[SCAN] V2H (C222): N(E) within ~0.2 eV of EF = 0.637 states/eV per atom, average band velocity magnitude at EF = 3.546 10⁵ m/s
[PBEsol] SSeTe4Zr3 (P3m1), -2% biaxial strain in the (0001) plane: N(E) within ~0.2 eV of EF = 0.269 states/eV per atom
[optB88-vdW] AsBiSb2Y4 (Cmmm), -1.2% biaxial strain in the (001) plane: N(E) within ~0.2 eV of EF = 0.147 states/eV per atom, energy difference ΔE with respect to the unstrained lattice = 3.371 meV per atom, average of the two in-plane principal stresses (tension taken as positive) = -1.573 GPa
[r2SCAN+rVV10] Ni5Al3 (Cmmm), -1% biaxial strain in the (100) plane: N(E) within ~0.2 eV of EF = 0.436 states/eV per atom, energy difference ΔE with respect to the unstrained lattice = 1.399 meV per atom, average of the two in-plane principal stresses (tension taken as positive) = -2.111 GPa
[BEEF-vdW] Cd3Pt (P4/mmm): N(E) within ~0.2 eV of EF = 0.355 states/eV per atom
[r2SCAN] CdPd2V (P4/mmm): N(E) within ~0.2 eV of EF = 0.719 states/eV per atom, average band velocity magnitude at EF = 4.074 10⁵ m/s, directionally averaged bare plasma frequency = 5.037 eV, intraband plasma frequency ωp (E ∥ ab) = 4.914 eV, ħω_p,c = 5.276 eV, direction-averaged ρλ = 9.837 10⁻¹⁶ Ω m²
[WC] cubic Laves phase NaPt2 (remark: doubtful): N(E) within ~0.2 eV of EF = 0.407 states/eV per atom
[HSE06] AlGaNiZn (P4mm): N(E) within ~0.2 eV of EF = 0.231 states/eV per atom, average band velocity magnitude at EF = 9.280 10⁵ m/s
[PBEsol] CGa3 (R-3m): N(E) within ~0.2 eV of EF = 0.336 states/eV per atom, average band velocity magnitude at EF = 8.499 10⁵ m/s, directionally averaged bare plasma frequency = 7.369 eV, intraband plasma frequency ωp (E ∥ ab) = 7.202 eV, ħω_p,c = 7.694 eV, direction-averaged ρλ = 9.225 10⁻¹⁶ Ω m²
[HSE06] WCo (Pmma), +0.75% biaxial strain in the (001) plane: N(E) within ~0.2 eV of EF = 0.631 states/eV per atom, average band velocity magnitude at EF = 5.059 10⁵ m/s, energy difference ΔE with respect to the unstrained lattice = 2.948 meV per atom, average of the two in-plane principal stresses (tension taken as positive) = 4.639 GPa
[PBEsol] molybdenum (Im-3m), -0.8% biaxial strain in the (111) plane: N(E) within ~0.2 eV of EF = 0.615 states/eV per atom, average band velocity magnitude at EF = 8.123 10⁵ m/s, directionally averaged bare plasma frequency = 8.944 eV, intraband plasma frequency ωp (E ∥ ab) = 8.954 eV, ħω_p,c = 8.924 eV, direction-averaged ρλ = 5.780 10⁻¹⁶ Ω m² [measured: Mo (Im-3m): product of resistivity and mean free path 7.7 10⁻¹⁶ Ω m² (film, 295 K, by Fuchs' model, Fuchs-Sondheimer fit of resistivity against thickness); unstrained Mo (Im-3m): plasma energy 7.2 eV (295 K, Drude fit)]
[LAK] AlGeSi2 (Cm), on the lattice of Si2GeSn: N(E) within ~0.2 eV of EF = 0.317 states/eV per atom, average band velocity magnitude at EF = 8.028 10⁵ m/s
[LDA+SOC] BaIr2Sn2 (I4/mmm): N(E) within ~0.2 eV of EF = 0.342 states/eV per atom
[SCAN+rVV10] MgNbI4 (R-3m), on the lattice of MgVI4 (remark: doubtful: a missing or small moment may come from starting with too little spin, or none): N(E) within ~0.2 eV of EF = 0.564 states/eV per atom
[LDA] Al2CuZr2 (P4/mbm): N(E) within ~0.2 eV of EF = 0.500 states/eV per atom
[LDA] AlCuPtTi (F-43m): N(E) within ~0.2 eV of EF = 0.417 states/eV per atom, average band velocity magnitude at EF = 2.639 10⁵ m/s
[HSE12s] 2H-gold, -0.5% uniaxial strain along [11-20]: N(E) within ~0.2 eV of EF = 0.257 states/eV per atom, average band velocity magnitude at EF = 14.63 10⁵ m/s
[HSE06] SnSi2 (Imma), -2.25% biaxial strain in the (001) plane: N(E) within ~0.2 eV of EF = 0.080 states/eV per atom
[r2SCAN+rVV10] AuNi (P4/nmm), at 8 GPa: N(E) within ~0.2 eV of EF = 0.701 states/eV per atom, average band velocity magnitude at EF = 3.378 10⁵ m/s, spin polarization around the Fermi energy = -61.22 %, largest on-site spin moment = 0.657 Bohr magnetons
[HSE06] LaMg2Zn2 (C2/m) (remark: doubtful: it relaxed to a cell whose proportions differ from the given one's by over 8%): N(E) within ~0.2 eV of EF = 0.677 states/eV per atom
[vdW-DF-cx] STeTi (R-3m): N(E) within ~0.2 eV of EF = 0.422 states/eV per atom
[r2SCAN+SOC] Cu3Mo3Pt2 (P-4m2): N(E) within ~0.2 eV of EF = 0.587 states/eV per atom
[PBEsol] Ag2Al3 (I4/mmm): N(E) within ~0.2 eV of EF = 0.247 states/eV per atom, directionally averaged bare plasma frequency = 8.080 eV, intraband plasma frequency ωp (E ∥ ab) = 9.423 eV, ħω_p,c = 4.271 eV, direction-averaged ρλ = 10.16 10⁻¹⁶ Ω m², ρ0λ within the basal plane = 7.630 10⁻¹⁶ Ω m²
[PBEsol] Mn3Mo (Immm): N(E) within ~0.2 eV of EF = 1.336 states/eV per atom, average band velocity magnitude at EF = 2.428 10⁵ m/s, spin polarization around the Fermi energy = 45.99 %, G_VRH = 76.74 GPa, Hill-averaged Young's modulus = 208.8 GPa, largest on-site spin moment = 1.539 Bohr magnetons